Calculated properties

| formula | space group | system | theory | remark | result | measured |
|---|---|---|---|---|---|---|
| orthorhombic TiGe | Cmcm, No. 63 | - | r²SCAN | - | near-Fermi-level density of states (DOS, window half-width ≈ 0.2 eV) 0.478 states/eV per atom; mean Fermi velocity ⟨vF⟩ 2.857 10⁵ m/s | - |
| HfN | - | (11-20) film, about 8 Å thick, with Zr for the outermost Hf | HSE | - | near-Fermi-level density of states (DOS, window half-width ≈ 0.2 eV) 0.238 states/eV per atom | - |
| orthorhombic Ca3Mg2In2(001) slab | Immm, No. 71 | 10.5 Å thick | BLYP | - | near-Fermi-level density of states (DOS, window half-width ≈ 0.2 eV) 0.667 states/eV per atom | - |
| cubic CoNiZnGe | F-43m, No. 216 | - | r²SCAN | - | near-Fermi-level density of states (DOS, window half-width ≈ 0.2 eV) 0.261 states/eV per atom; mean Fermi velocity ⟨vF⟩ 7.783 10⁵ m/s; spin polarization ratio near the Fermi energy 17.49 %; largest atomic spin magnetic moment 1.249 μB | - |
| tetragonal Hf5NbIn2(100) slab | I4/mmm, No. 139 | 10.8 Å thick | SG4 | - | near-Fermi-level density of states (DOS, window half-width ≈ 0.2 eV) 1.061 states/eV per atom | - |
| monoclinic LaRuSn(001) slab | C2/m, No. 12 | 19.9 Å thick | GGA-PBEsol | - | near-Fermi-level density of states (DOS, window half-width ≈ 0.2 eV) 0.498 states/eV per atom | - |
| tetragonal CaTaGe(101) slab | P4/nmm, No. 129 | 14.3 Å thick | AM05 | - | near-Fermi-level density of states (DOS, window half-width ≈ 0.2 eV) 0.573 states/eV per atom | - |
| orthorhombic MgSc2In | Pmmm, No. 47 | - | SG4 | - | near-Fermi-level density of states (DOS, window half-width ≈ 0.2 eV) 0.986 states/eV per atom; mean Fermi velocity ⟨vF⟩ 2.512 10⁵ m/s | - |
| NiSnBi | - | (11-20) film, approximately 8 Å thick, indexed in the ordered unit cell, with In on the outermost Sn sites | vdW-DF-cx | - | near-Fermi-level density of states (DOS, window half-width ≈ 0.2 eV) 0.692 states/eV per atom | - |
| cubic WCr3(110) slab | Fm-3m, No. 225 | 10.3 Å thick | HSE | - | near-Fermi-level density of states (DOS, window half-width ≈ 0.2 eV) 0.548 states/eV per atom | - |
| tetragonal IrPt8 | I4/mmm, No. 139 | - | DFT-LDA | - | near-Fermi-level density of states (DOS, window half-width ≈ 0.2 eV) 1.830 states/eV per atom | - |
| tetragonal ZrTa2N(100) slab | P4/nmm, No. 129 | 4.9 Å thick | HSE | - | near-Fermi-level density of states (DOS, window half-width ≈ 0.2 eV) 0.493 states/eV per atom | - |
| tetragonal Ta3Pt4(110) slab | I4/mmm, No. 139 | 11.9 Å thick | WC | - | near-Fermi-level density of states (DOS, window half-width ≈ 0.2 eV) 0.545 states/eV per atom | - |
| GeSi6C | R3m | (11-20) surface, 5.5 Å film | MS-PBEl | doubtful | near-Fermi-level density of states (DOS, window half-width ≈ 0.2 eV) 0.255 states/eV per atom | - |
| triclinic Ag5In2Sn2 | P-1, No. 2 | - | r²SCAN | - | near-Fermi-level density of states (DOS, window half-width ≈ 0.2 eV) 0.258 states/eV per atom | - |
| MgTaGe | - | (001) film, approximately 14 Å thick, indexed in the ordered unit cell, with Cd on the outermost Mg sites | optB88-vdW | - | near-Fermi-level density of states (DOS, window half-width ≈ 0.2 eV) 0.616 states/eV per atom | - |
| InBiO2 | - | (10-10) film, film thickness ~9 Å, plane indexed on the ordered lattice | rev-vdW-DF2 | - | near-Fermi-level density of states (DOS, window half-width ≈ 0.2 eV) 0.197 states/eV per atom | - |
| tetragonal VW4Si3(101) slab | I4/mcm, No. 140 | 10.7 Å thick | GGA-PBEsol | - | near-Fermi-level density of states (DOS, window half-width ≈ 0.2 eV) 0.752 states/eV per atom | - |
| monoclinic CrRu5(010) slab | Cm, No. 8 | 6.7 Å thick | r²SCAN | doubtful: the cells may be in different spin or electronic states, so their differences needn't come from the stated change | near-Fermi-level density of states (DOS, window half-width ≈ 0.2 eV) 1.132 states/eV per atom | - |
| trigonal Ti4CP2N(11-20) slab | P-3m1, No. 164 | 4.7 Å thick | r²SCAN | - | near-Fermi-level density of states (DOS, window half-width ≈ 0.2 eV) 0.461 states/eV per atom | - |
| Cr2Rh5 | - | (001) film, ~10 Å thick ({11-23} of the parent hexagonal lattice), outermost Rh replaced by Au | r²SCAN | doubtful | near-Fermi-level density of states (DOS, window half-width ≈ 0.2 eV) 1.040 states/eV per atom; spin polarization ratio near the Fermi energy 38.94 %; largest atomic spin magnetic moment 3.636 μB | - |
| Fe3Ge | Pm-3m | - | HSE | - | near-Fermi-level density of states (DOS, window half-width ≈ 0.2 eV) 0.257 states/eV per atom; spin polarization ratio near the Fermi energy -1.11 %; largest atomic spin magnetic moment 2.867 μB | ordered moment = 2.2 μB (for Fe, by magnetisation measurements) |
| tetragonal BaMn2PAs(100) slab | I4mm, No. 107 | 7.6 Å thick | optB88-vdW | - | near-Fermi-level density of states (DOS, window half-width ≈ 0.2 eV) 0.774 states/eV per atom; spin polarization ratio near the Fermi energy -41.62 %; largest atomic spin magnetic moment 2.787 μB | - |
| tetragonal Zr2BiO2 | I4/mmm, No. 139 | - | DFT-LDA | - | near-Fermi-level density of states (DOS, window half-width ≈ 0.2 eV) 0.317 states/eV per atom | - |